When AlB2-type zirconium diboride is calculated with DFT-PBEsol, the average DOS within approximately ±0.4 eV of the Fermi level is 0.093 states/eV per atom, the Drude ħω_p (rms average over x, y and z) is 4.466 eV, the ab-plane unscreened plasma frequency is 4.541 eV, the c-axis unscreened plasma energy is 4.315 eV, the ⟨ρλ⟩ (orientational average) is 22.68 10⁻¹⁶ Ω m² and the (ρλ)_ab is 21.94 10⁻¹⁶ Ω m².
When AlZn3 in P63/mmc is calculated with DFT-r2SCAN, the average DOS within approximately ±0.4 eV of the Fermi level is 0.289 states/eV per atom.
We ran PBE+rVV10L on a neutral In vacancy in InCu3O2 in R-3m (24-atom cell) and found that its average DOS within approximately ±0.4 eV of the Fermi level is 0.167 states/eV per atom.
We ran rVV10 on tetragonal BiPd$_{2}$BaAs in P4mm and found that its average DOS within approximately ±0.4 eV of the Fermi level is 0.600 states/eV per atom.
When Zr incorporated on the Hf sublattice (Zr$_\text{Hf}$) (next to 6 C) in rhombohedral Hf$_{4}$C$_{3}$N in R$\bar{3}$m (6.25% zirconium-substituted, -0.5% equibiaxial strain in (0001) ∥ cubic {111}) is calculated with DFT-PBE, the average DOS within approximately ±0.4 eV of the Fermi level is 0.155 states/eV per atom.
When monoclinic Ta$_{3}$BaO$_{6}$ in Cm is calculated with DFT-PBE, the average DOS within approximately ±0.4 eV of the Fermi level is 0.329 states/eV per atom.
When GaAl5N4As2 in P3m1 is calculated with DFT-PBE, the average DOS within approximately ±0.4 eV of the Fermi level is 0.127 states/eV per atom.
We ran DFT-PBE on hexagonal NbTiN$_{2}$ in P$\bar{6}$m2 and found that its average DOS within approximately ±0.4 eV of the Fermi level is 0.452 states/eV per atom.
When tetragonal ordered Hf$_{0.5}$Ti$_{0.5}$C in P4/mmm is calculated with AM05, the average DOS within approximately ±0.4 eV of the Fermi level is 0.154 states/eV per atom.
We ran DFT-PBE on Ru incorporated on the Co sublattice (Ru$_\text{Co}$) in tetragonal Al$_{2}$CuCo in P4/mmm (12.5% Ru substitution) and found that its average DOS within approximately ±0.4 eV of the Fermi level is 0.383 states/eV per atom, its DOS spin polarization near E$_{F}$ is 0.35 %, its net magnetic moment of the simulation cell (spin only) is 3.329 μ_B and its max. atomic spin moment m$_{s}$ is 0.638 μ_B.
When orthorhombic Al$_{3}$Pt$_{2}$Nb in Pmc2$_{1}$ is calculated with DFT-PBE, the average DOS within approximately ±0.4 eV of the Fermi level is 0.462 states/eV per atom.
We ran DFT-PBE on Zr incorporated on the Hf sublattice (Zr$_\text{Hf}$) in monoclinic ordered Hf$_{0.5}$Ti$_{0.5}$Si in P2$_{1}$/m (+3% biaxial strain in the (100) plane (indexed on the ordered cell), 12.5% Zr doping) and found that its average DOS within approximately ±0.4 eV of the Fermi level is 0.409 states/eV per atom.
When Cd incorporated on the Hg sublattice (Cd$_\text{Hg}$) (1-fold site) in trigonal Ga$_{2}$Hg$_{2}$Se$_{3}$Te in P3m1 (25% Cd substitution) is calculated with PBE+D3(BJ), the average DOS within approximately ±0.4 eV of the Fermi level is 0.436 states/eV per atom.
We ran PW91 on half-Heusler MnNiSb and found that its average DOS within approximately ±0.4 eV of the Fermi level is 0.273 states/eV per atom and its max. atomic spin moment m$_{s}$ is 3.849 μ_B. Experiment gives MnNiSb (F-43m) an ordered moment of 3.85 μB (for Mn, XMCD sum rules).
When a neutral Zr-on-Ti antisite defect (Zr$_\text{Ti}$) (next to 1 Hf, 3 Ti and 12 W) in trigonal W$_{8}$Ti$_{2}$ZrHf in P3m1 (36-site supercell) is calculated with DFT-PBE, the average DOS within approximately ±0.4 eV of the Fermi level is 0.579 states/eV per atom.
When monoclinic Ta$_{4}$ZrC$_{5}$ in C2/m is calculated with r²SCAN+SOC, the average DOS within approximately ±0.4 eV of the Fermi level is 0.277 states/eV per atom.